Simulation summary

With DFT (PBEsol), we obtain for Ti2CN (I41/amd) a V/N of 9.6 A^3/atom. Calculations on ordered Mg0.2Cd0.4Hg0.4Te (R3m) with DFT-LDA yield a V/N of 33.6 A^3/atom. With r2SCAN meta-GGA, we obtain for Sc2YN3 (Cmcm) a V/N of 12.5 A^3/atom. With vdW-DF3-opt2, we obtain for MgIrGa (I4mm) (+2% biaxial strain parallel to (001)) a V/N of 15.4 A^3/atom. With r2SCAN meta-GGA, we obtain for cubic HfO2 (Fm-3m) (remark: doubtful) a V/N of 10.8 A^3/atom. Experiment gives it a volume of 11.15 Å³/atom (diffraction). Calculations on Hf2ZrIr6Pt3 (C2/m) with DFT-LDA yield a V/N of 15.0 A^3/atom. Calculations on GaO (Immm) (at 2 GPa) with r2SCAN meta-GGA yield a V/N of 13.2 A^3/atom. Calculations on Ru2CuAl3 (Cmmm) with HISS yield a V/N of 12.9 A^3/atom. Calculations on ordered Hg0.8Cd0.2Se0.8Te0.2 (Imm2) with r²SCAN+rVV10 yield a V/N of 30.0 A^3/atom. With GFN1-xTB (tight binding), we obtain for Ga3AlP2As2 (P3m1) (+1.6% uniaxial strain along [1-100]) a V/N of 22.9 A^3/atom. With PET-OMAD-S+D3(BJ) (machine-learned potential), we obtain for tetragonal CHN (I4mm) (external pressure of 3 GPa) a V/N of 9.9 A^3/atom. With r2SCAN meta-GGA, we obtain for ordered Hf0.5Ti0.5GeC2 (P3m1) a V/N of 13.3 A^3/atom. With r²SCAN+rVV10, we obtain for RuNiCuAl3 (Amm2) a V/N of 12.9 A^3/atom. Calculations on LaAu4Pd (F-43m) with revTPSS yield a V/N of 19.4 A^3/atom. Calculations on C6N4 (P21/c) (at 2 GPa) with rVV10 yield a V/N of 13.3 A^3/atom. With PET-OMAD-S (machine-learned potential), we obtain for IrRhHgGa (F-43m) a V/N of 15.1 A^3/atom.